Simulation summary

compound, symmetry, case, theory, remark, result, experiment
YTa7O19, P-6c2, -, HSE, -, computed VBM–CBM gap 4.84 eV, -
AgHg2InTe4, I-42m, -, r2SCAN+rVV10, -, volume per atom 34.1 Å3/atom, -
DyAlGe, Cmcm, -, GGA-PBEsol, -, 300 K nanowire resistivity for a square cross section 8 nm on a side 32.9 uOhm cm, -
CdI2-type GeI2, P-3m1, -, r2SCAN+rVV10, -, volumetric mass density 5.09 g cm⁻³; signed distance to the hull of all other phases (positive above) -42 meV/atom; cohesive energy 2.63 eV/atom, cohesive energy 2.31 eV per atom (heats of formation)
eta-Hf₃N₂, R3̄m, -, "the Boltzmann equation for a metal (on r2SCAN's electron-phonon coupling, with PBEsol's spin-orbit correction)", -, "electron λ_mfp (300 K, r2SCAN, any SOC correction applied) 7.2 nm; resistivity due to electron-phonon scattering at 300 K 30.23 uOhm cm; electrical resistivity of a square nanowire 8 nm wide at 300 K (r2SCAN, with any SOC correction) 39.0 uOhm cm; electron Drude lifetime τ_D at T = 300 K from r2SCAN, with spin–orbit correction if any 13.3 fs; maximum-to-minimum directional resistivity ratio from r2SCAN with any spin-orbit coupling correction 1.77; lowest principal value of ρ_e-ph at 300 K from r2SCAN with any correction for spin-orbit interaction 21.49 uOhm cm", -
Y2FeSi2, C2/m, gap: HSE06, an index that was given by hand, with an index that was given by hand, "mask ΔBF between two pitches 15.3 nm; layer thickness d (OD = 3, λ = 193 nm) 59 nm; photomask dense-line image contrast 93.3 %; optical constant n of the film at a wavelength of 193 nm 0.85; film extinction coefficient at 193 nm 1.93", -
Sc2RuSi2, C2/m, -, r²SCAN, -, magnetization M 0.00 μB per atom, -
CdInAlS₄, I4̄, temperature: 300, HSE, -, c-axis κ_l at T = 300 K obtained by solving the BTE at the HSE06 level 7.85 W/m·K, -
chalcopyrite-type CuPN₂, -, -, "derived from AMSET without the carriers' screening of phonons (r2SCAN's bands fitted to HSE06's, with spin-orbit coupling), and from the phonons' Boltzmann equation (r2SCAN+rVV10)", -, p-type zT_max at 900 K with κ_lat extrapolated from 300 K 0.15, -
Sc₅AsSe₄(105) slab, Immm, -, r²SCAN, -, work function 3.15 eV, -
ThCr2Si2-type BaCo₂As₂, -, -, r2SCAN+DMFT at 600 K with no U on the anions and a fixed double counting, -, "visible light transmittance of a 10 nm metal film (DMFT) 50 %; computed paramagnetic-state gap in the dynamical mean-field theory calculation of optical properties 0.0 eV; DMFT optical spectral weight below 0.5 eV relative to band theory 88 %; DMFT absorption coefficient at 5000 nm 32.6 per μm; DMFT reflectance at 5000 nm 90 %; α_sol (flat surface, DMFT) 52 %", "band gap 0 eV (a metal, no gap)"
α-AlF3, R-3c, -, HSE, -, HSE06 BTE lattice thermal conductivity κ_L in the best-conducting direction at 300 K 19.79 W/m·K, -
AlI₃Cl₄, Pmn2₁, -, r2SCAN+rVV10, -, volumetric mass density 3.26 g cm⁻³; signed distance to the hull of all other phases (positive above) 59 meV/atom; cohesive energy 2.61 eV/atom, -
Ta₂Nb₃Mo₂, I4mm, -, r²SCAN, -, K_0 207 GPa, -
Mg₃Ag₂(001) slab, I4/mmm, -, r²SCAN, -, work function 3.36 eV, -
Na3Ga3Te2O12, Ia-3d, -, r2SCANh, -, computed E_g^dir 3.88 eV; volumetric mass density 5.13 g cm⁻³; signed distance to the hull of all other phases (positive above) -35 meV/atom, -
ilmenite-type MgGeO₃, R3̄, "temperature: 300, grain: 20, mass of: Mg, mass: 65.4", "Boltzmann equation in r2SCAN, with Mg's mass set to 65.4", -, "share of κ_lat due to interband phonon tunnelling at 300 K (r2SCAN, Boltzmann equation, mass substitution on one element) 2.00 %; r2SCAN BTE 4ph share of heat-carrying phonon scattering at T = 300 K with mass substitution on one element 4.0 %; mean free path Λ_50 at which the normalized cumulative κ_lat reaches 0.5 (r²SCAN BTE, one element's mass modified, T = 300 K) 68.8 nm; lattice thermal conductivity along the a axis at 300 K from the Boltzmann transport equation in r2SCAN with the atomic mass of one element changed 16.00 W/m·K; κ_L along b at 300 K (r2SCAN, phonon BTE, modified mass for one element) 16.00 W/m·K; c-axis lattice thermal conductivity at 300 K from the Boltzmann transport equation in r2SCAN with the atomic mass of one element altered 13.87 W/m·K", -
CdGaSbS, R3m, -, r²SCAN, -, K_0 55 GPa, -
Y₂TeSe₂, Immm, "temperature: 600, carriers: holes, doping: 19", "AMSET, without screening, in r2SCAN with spin-orbit coupling", -, hole mobility at 600 K (AMSET) 9 cm2/V·s; Seebeck coefficient calculated with AMSET at 600 K and a hole concentration of 10¹⁹ cm⁻³ 386 μV K⁻¹; peak thermoelectric power factor (PF) for holes calculated with AMSET at 600 K 5.3 μW/(cm K²), -
B1 YbTe, -, -, r²SCAN, -, magnetization M 0.00 μB per atom, -
Mg₃Mo₂O₇, Cc, -, r2SCAN+U, -, computed VBM–CBM gap 1.02 eV, -
GeSb₂Te₄, R3m, -, r2SCAN+D4, -, volumetric mass density 6.22 g cm⁻³; signed distance to the hull of all other phases (positive above) 16 meV/atom, "GeSb2Te4 (stable, layered, R-3m): density 6.467 g/cm³ (calculated from lattice parameters)"
Tl₂CuAsO₄, P2₁, -, r2SCAN+U+rVV10, -, volume per atom 16.4 Å3/atom, -
HfSnO₄, Cmmm, -, r²SCAN, -, static k value 16.4, -